We ran DFT-HSE06 on cubic Zr₃SiC [Pm3̄m] and found that its formation energy is -0.52 eV/atom.
When hexagonal Ca₂PdAuP₂ [P6̄m2] is calculated with DFT-PBEsol, the formation energy is -1.00 eV/atom.
We ran DFT-r2SCAN on antiperovskite Sc₃InN [Pm3̄m] and found that its formation energy is -1.29 eV/atom.
We ran DFT-r2SCAN on cubic Mg₃GaC [Pm3̄m] and found that its formation energy is 0.09 eV/atom.
When tetragonal LuPt₃B [P4mm] is calculated with PET-OMAD-S (machine-learned potential), the formation energy is -0.83 eV/atom.
When orthorhombic La₄Pt₂Zn₃Ag₃ [Fmm2] is calculated with SCAN+rVV10, the formation energy is -0.68 eV/atom.
Experimentally, Zr2Al3 (Fdd2) has a formation enthalpy of -298 kJ/mol (orthorhombic Al3Zr2 type (oF40), 298 K, solution calorimetry in liquid Al). When orthorhombic Zr₂Al₃ [Fdd2] is calculated with PET-OMAD-S (machine-learned potential), the formation energy is -0.52 eV/atom.
When tetragonal InSn [P4/mmm] is calculated with PET-OMat-S (machine-learned potential), the formation energy is 0.01 eV/atom.
When NaTiPoTe [R-3m] is calculated with DFT-PBEsol, the formation energy is -0.64 eV/atom.
When cubic LaAu₄Pd [F4̄3m] is calculated with TM, the formation energy is -0.46 eV/atom.
We ran DFT-r2SCAN on rhombohedral InGa₂AlAs₄ [R3m] and found that its formation energy is -0.46 eV/atom.
When tetragonal Zr₃C₂N [I4/mmm] is calculated with SCAN (remark: doubtful: it includes the strain energy of another functional's geometry), the formation energy is -1.41 eV/atom.
We ran DFT-r2SCAN on cubic TiRuIrIn [F4̄3m] and found that its formation energy is -0.64 eV/atom.
When HfSnPtS6 [P3m1] is calculated with DFT (LDA) (remark: doubtful: it includes the strain energy of another functional's geometry), the formation energy is -0.91 eV/atom.
When LiNa2SbSeS3 [Cm] is calculated with DFT-PBEsol, the formation energy is -0.76 eV/atom.
When VMoSSe3 [P3m1] is calculated with DFT-PBEsol (remark: doubtful: it includes the strain energy of another functional's geometry), the formation energy is -0.77 eV/atom.